First-principles data

| formula | space group | system | functional | remark | result | measured |
|---|---|---|---|---|---|---|
| CuGaSeS | Cc, monoclinic | - | PBEsol | - | compression modulus 79 GPa | - |
| cesium lead bromide | R3̄c, rhombohedral | +3% biaxial strain in the (0001) plane | PBEsol | - | average volume per atom 40.1 A^3/atom | unstrained CsPbBr3 (Pnma): volume = 39.66 Å³/atom (293 K, diffraction) |
| Sc₃Pd₂Cu | P4/mmm, tetragonal | - | MACE-MPA-0 (machine-learned potential) | - | stiffness matrix element C44 41.50 GPa; Poisson's ratio ν_H in the Hill approximation 0.320; v_L (polycrystal) 4.720 km s⁻¹; transverse wave speed c_T in a polycrystalline solid 2.426 km s⁻¹; θ_D from elastic constants 309.4 K | - |
| NaCuHgSiSSe₃ | P1, triclinic | - | PBEsol0 | - | average volume per atom 23.4 A^3/atom | - |
| tetragonal potassium niobate | - | -1% uniaxial strain along [001] | PBEsol | without LO-TO splitting | maximum zone-center phonon frequency (no LO-TO splitting) 570 cm^-1 | unstrained KNbO3 (orthorhombic perovskite, Amm2): highest zone-centre phonon = 601 cm⁻¹ (ceramic, Raman) |
| Hf₃MoIr₂ | Cmmm, orthorhombic | - | PET-MAD-S 1.6 (machine-learned potential) | without LO-TO splitting | maximum zone-center phonon frequency (no LO-TO splitting) 205 cm^-1 | - |
| LaPtZn | P63/mmc | - | PBEsol | - | compression modulus 91 GPa | - |
| TaV₂MoP₄ | Pmm2, orthorhombic | - | LDA | - | formation enthalpy -0.90 eV/atom | - |
| CsCaIrH₆ | F4̄3m, cubic | - | HSE06 | - | calculated smallest valence-to-conduction band gap at the same k-point 4.179 eV | - |
| FeCo4Al3 | P4/mmm | on the lattice of FeCo4Ga3 | r²SCAN | - | N(E) within ~0.2 eV of E_F 0.246 states/eV per atom; spin polarization near the Fermi level 39.91 %; highest spin moment of any atom 3.060 μ_B | - |
| hexagonal close-packed titanium | - | -2.4% biaxial strain in the (10-10) plane | AM05 | - | N(E) within ~0.2 eV of E_F 1.210 states/eV per atom; mean magnitude of the group velocity on the Fermi surface 2.615 10⁵ m/s; strain energy 12.99 meV/atom; direction-averaged in-plane stress σ_ip (positive for tension) -4.301 GPa | - |
| Mg₃Rh₂PdIn₃ | P6̄2m, hexagonal | - | MS2 | - | formation enthalpy -0.43 eV/atom | - |
| In₂AlAsSb₂ | I4̄m2, tetragonal | +3% biaxial strain in the (001) plane | HSE06 | - | calculated smallest valence-to-conduction band gap at the same k-point 0.428 eV | - |
| LuCu₂GaS₄ | I4̄, tetragonal | - | r²SCAN | doubtful | orientationally averaged effective hole mass (harmonic average) 1.805 mₑ | - |
| Be5Se2Te3 | I-4m2 | - | PET-OMat-S (machine-learned potential) | - | formation enthalpy -0.52 eV/atom | - |
| ordered SrTe₀.₅S₀.₅ | P4/mmm, tetragonal | - | r²SCAN | - | mass per unit volume 4.212 g/cm^3; average nearest-neighbor distance 3.207 Å; average distance between S and its 6 nearest neighbours 3.208 Å; average distance between Te and its 6 nearest neighbours 3.208 Å | - |
| Mn₈BC₃ | P422, tetragonal | - | LAK | doubtful: it includes the strain energy of another functional's geometry | formation enthalpy 0.76 eV/atom | - |
| CrB-type YGe | - | +1.2% shear strain between [010] and [100] | r²SCAN | - | lowest zone-center optical phonon frequency (negative if imaginary) 108.9 cm^-1 | - |
| Rb₃AgF₄ | Immm, orthorhombic | - | LDA | - | average volume per atom 18.7 A^3/atom | - |
| Cs₂K₂OI₂ | I4/mmm, tetragonal | - | SCAN | - | average volume per atom 40.0 A^3/atom | - |
| ordered Na₀.₅Li₁.₅SrTe₂ | Cm, monoclinic | - | PBEsol | doubtful | effective mass of electrons 0.59 mₑ | - |
| Al₂SeSCl₂ | P1̄, triclinic | - | revTPSS | doubtful: it includes the strain energy of another functional's geometry | formation enthalpy -1.24 eV/atom | - |
| Cd₂SiS₄ | I4̄2m, tetragonal | +3% uniaxial strain along [100], other dimensions held | r2SCAN+D4 | - | ⟨ε_∞⟩ 4.805; long-wavelength refractive index n_∞ averaged over polarisation directions 2.192 | - |
| MgAg₂Cu | I4/mmm, tetragonal | -1.2% biaxial strain in the (110) plane | PBEsol | - | lowest zone-center optical phonon frequency (negative if imaginary) 96.38 cm^-1 | - |